compound	symmetry	functional	volume per atom [Å3/atom]	measured
AuIBr	P-1	optB86b-vdW	32.0	-
Ba2SnPoO6	I4/m	r2SCANh	15.4	-
Rb2CrO3	C2/c	r2SCAN+U	17.0	-
MnOsF6	P-1	r2SCAN meta-GGA	13.4	-
Li2CdO2	P-3m1	r2SCAN+rVV10	10.0	-
MgSnF6 (magnesium hexafluorostannate)	R-3	DFT (PBE)	14.9	-
CsAgCl2	Cmcm	r2SCAN+rVV10	29.0	volume = 29.84 Å³/atom (diffraction)
MgIn3	R-3m	DFT (PBE)	25.6	-
AlHSe	C2	r2SCAN+rVV10	16.9	-
AuInP2	C2221	r2SCAN meta-GGA	28.3	-
In4Se3 (tetraindium triselenide)	R-3m	r2SCAN meta-GGA	31.0	-
LuCoGe3	Cmmm	r2SCAN meta-GGA	17.3	-
Ca2Ni3O6	C2/m	r2SCAN+rVV10	10.9	-
ScFe2P2	I4/mmm	DFT (PBE)	12.9	-
Be7BP3	I2_13	r2SCAN meta-GGA	11.3	-
LaOs2B2C	I4/mmm	DFT (PBE)	13.3	-